Computed values

Crystal & Symmetry & System & Theory & Remark & Result & experimental value \\
\hline
Al$_5$BN$_6$ & P3m1, trigonal & 10 GPa & r2SCAN & - & effective mass of electrons 0.39 m₀ & - \\
CoFe$_2$MnNi$_8$ & Pmm2, orthorhombic & - & LDA & - & net spin moment 1.29 μB/atom & - \\
GeSiN2O & P21 & - & r2SCAN & - & theoretical E$_g$ 4.47 eV & - \\
NaCaBr3 & Pm-3m & - & r2SCAN & - & theoretical E$_g$ 3.80 eV & - \\
rhombohedral Bi2Se3 & R-3m & - & PET-OMat-S+D3(BJ) (machine-learned potential) & - & mean atomic volume 28.3 Å³ per atom & volume = 28.38 Å³/atom (diffraction) \\
MgTe & Fm-3m & - & HSE06 & - & theoretical direct band gap 3.060 eV & MgTe (F-43m): band gap = 3.6 eV \\
HfO$_4$Zr & P2$_1$, monoclinic & biaxial ε$_∥$ = +0.8%, (100) plane & revPBE & - & hole effective mass m$_h$* harmonically averaged over directions 2.485 m₀ & - \\
Li$_2$NbO$_6$Ta & R$\bar{3}$, rhombohedral & -0.75% [1$\bar{1}$00] uniaxial strain & SevenNet-l3i5 (machine-learned potential) & - & strain energy 0.375 meV per atom; uniaxial tensile stress (negative in compression) -1.457 GPa & - \\
WN & P63/mmc & -4.5% biaxial strain in the (0001) plane, other dimensions held & r2SCAN & - & mean density of states in a window of roughly ±0.2 eV centred on E$_F$ 0.289 states/eV per atom; strain energy 139.6 meV per atom; ⟨σ$_∥$⟩ (tension positive) -54.80 GPa & - \\
AsCrCu & P$\bar{6}$2m, hexagonal & - & r2SCAN & not the ground state & net spin moment 1.33 μB/atom & - \\
CuPt-ordered GaInSb$_2$ & - & biaxial ε$_∥$ = -2.25%, (0001) plane & mBJ & doubtful: so small a gap may close between the k-points & theoretical E$_g$ 0.03 eV & unstrained Ga0.5In0.5Sb (alloy, F-43m): band gap = 0.34 eV \\
AlMgO$_5$P & P2$_1$/c, monoclinic & strained +3.38% in shear between [010] and [001] & PBEsol & - & average nearest-neighbor distance 1.651 angstrom; d$_{min}$(P–first shell) 1.538 angstrom; distance from phosphorus to the furthest atom in its first coordination sphere 1.549 angstrom & - \\
NbO$_4$Ti & P$\bar{4}$2$_1$m, tetragonal & - & MACE-MPA-0 (machine-learned potential) & - & shear modulus (VRH average) 73.82 GPa; VRH Young's modulus 196.6 GPa; elastic constant C$_{11}$ 250.3 GPa; elastic constant C$_{12}$ 170.3 GPa; elastic constant C$_{13}$ 153.7 GPa; elastic constant C$_{33}$ 300.1 GPa & - \\
InAl3N4 & P3m1 & - & PET-OMat-S+D3(BJ) (machine-learned potential) & - & mean atomic volume 11.6 Å³ per atom & - \\
NaGaTe2 & I4/mcm & at 1 GPa & SevenNet-0 (machine-learned potential) & - & mean atomic volume 28.3 Å³ per atom & - \\
B2 RuTi & - & - & LDA & - & bulk modulus 249 GPa & - \\
CaNaO2 & P4/mmm & - & PBEsol & doubtful & mean density of states in a window of roughly ±0.4 eV centred on E$_F$ 1.064 states/eV per atom & - \\
CrMoN$_2$ & Cm, monoclinic & - & SevenNet-l3i5 (machine-learned potential) & - & mean atomic volume 9.3 Å³ per atom & - \\
LiZn & Pm$\bar{3}$m, cubic & - & PET-OMat-S (machine-learned potential) & - & mean atomic volume 14.7 Å³ per atom & LiZn (Fd-3m): volume = 15.14 Å³/atom (diffraction) \\
beta-Si3N4 & P63/m & -1.6% biaxial strain in the (0001) plane & PBEsol & - & static k value 8.2 & unstrained Si3N4 (P63/m): static permittivity = 7.9 (ceramic, hot-pressed, at 10 GHz) \\
spinel Cr$_2$S$_4$Zn & - & - & PBE & - & mean atomic volume 18.3 Å³ per atom & volume = 17.78 Å³/atom (diffraction) \\
Ba$_3$P & P6$_3$/mcm, hexagonal & 2 GPa & LDA & - & mean density of states in a window of roughly ±0.2 eV centred on E$_F$ 1.091 states/eV per atom & - \\
HfSeTe & - & sheet, +3% biaxial strain in its plane & PET-OMat-S (machine-learned potential) & - & strain energy 16.00 meV per atom; mean normal membrane stress (tension positive) 1.899 N/m & - \\
Se$_5$Te$_3$W$_4$ & P3m1, trigonal & - & r2SCAN & doubtful: it includes the strain energy of another functional's geometry & heat of formation -0.14 eV per atom & - \\